According to HISS, B₃AlP₂Sb₂ (P3m1, No. 156) (remark: without LO-TO splitting) has a top zone-centre optical mode of 737 cm-1.
At the SevenNet-l3i5 (machine-learned potential) level, Sn₃Si₂ (Imm2, No. 44) (-0.5% uniaxial strain parallel to [010]) (remark: without LO-TO splitting) shows a top zone-centre optical mode of 403 cm-1.
At the Stillinger-Weber (force field) level, CdHgZn2Se4 (P3m1) (+4.5% shear strain between [11-20] and [1-100]) (remark: without LO-TO splitting) shows a top zone-centre optical mode of 322 cm-1.
At the PBEsol level, Na₂ZnHfSeS₃ (Cm, No. 8) (remark: without LO-TO splitting) shows a top zone-centre optical mode of 359 cm-1.
According to PBEsol, Fe3InSn2 (P6/mmm) (remark: not the ground state; without LO-TO splitting) has a top zone-centre optical mode of 271 cm-1.
At the PBEsol level, ZnNi₄AlP (P4/mmm, No. 123) (remark: without LO-TO splitting) shows a top zone-centre optical mode of 375 cm-1.
At the r²SCAN level, SiN₂ (Pa3̄, No. 205) (remark: without LO-TO splitting) shows a top zone-centre optical mode of 1019 cm-1.
According to PBEsol, TaPd₂Ni (P4/mmm, No. 123) ((001)-plane biaxial strain: -1.2%) (remark: without LO-TO splitting) has a top zone-centre optical mode of 238 cm-1.
According to PBEsol, defect chalcopyrite CdIn₂Te₄ (at p = 3 GPa) (remark: without LO-TO splitting) has a top zone-centre optical mode of 190 cm-1. In the lab, CdIn2Te4 (I-42m) at ambient pressure shows a highest zone-centre phonon of 169 cm⁻¹ (infrared reflectivity).
At the PBEsol level, Pb4CdSTe4 (R-3m) (at 2 GPa) (remark: without LO-TO splitting) shows a top zone-centre optical mode of 195 cm-1.
At the HSE06 level, Hf2VSi2Ge (Cmmm) (on the lattice of Ti2VSi2Ge) (remark: without LO-TO splitting) shows a top zone-centre optical mode of 443 cm-1.
At the PBEsol level, CdHgS₂ (R3m, No. 160) (remark: without LO-TO splitting) shows a top zone-centre optical mode of 291 cm-1.
According to PBEsol, Cs₂H₆GeO₆ (R3̄, No. 148) (remark: without LO-TO splitting) has a top zone-centre optical mode of 3527 cm-1.
At the HISS level, Sr₂IrRhN₂ (Pmmm, No. 47) (remark: without LO-TO splitting) shows a top zone-centre optical mode of 869 cm-1.
At the r²SCAN level, BaPbCdO₂Br₂ (Cm, No. 8) (remark: without LO-TO splitting) shows a top zone-centre optical mode of 504 cm-1.
At the r²SCAN+D3(BJ) level, NbTiSSe₃ (P3m1, No. 156) (remark: without LO-TO splitting) shows a top zone-centre optical mode of 367 cm-1.
At the PET-OMAD-S (machine-learned potential) level, TaNi₂In (Fm3̄m, No. 225) (remark: without LO-TO splitting) shows a top zone-centre optical mode of 200 cm-1.
According to LDA, Sn₄PbGeSi₂ (Cm, No. 8) ((001)-plane biaxial strain: +3%) (remark: without LO-TO splitting) has a top zone-centre optical mode of 349 cm-1.
At the r²SCAN level, MgCd₃Hg₂Te₆ (P3m1, No. 156) (+3.6% strain along the [11̄00] axis, no transverse cell relaxation) (remark: without LO-TO splitting) shows a top zone-centre optical mode of 250 cm-1.
According to GFN1-xTB (tight binding), Zr₂S₃Se (P3m1, No. 156) (remark: doubtful: it relaxed to a cell whose proportions differ from the given one's by over 8%; without LO-TO splitting) has a top zone-centre optical mode of 331 cm-1.
According to PBEsol, CuGe₂As₃ (Imm2, No. 44) (remark: without LO-TO splitting) has a top zone-centre optical mode of 272 cm-1.
According to PET-MAD-S 1.6 (machine-learned potential), Zr₂CN₄ (P3̄m1, No. 164) (remark: without LO-TO splitting) has a top zone-centre optical mode of 2076 cm-1.
According to rVV10, Zr₃Te₅Se (R3, No. 146) (lattice fixed to that of Pt₃Te₅Se) (remark: without LO-TO splitting) has a top zone-centre optical mode of 224 cm-1.
At the SevenNet-0 (machine-learned potential) level, MgBeGeSiAs4 (I-4) (remark: without LO-TO splitting) shows a top zone-centre optical mode of 432 cm-1.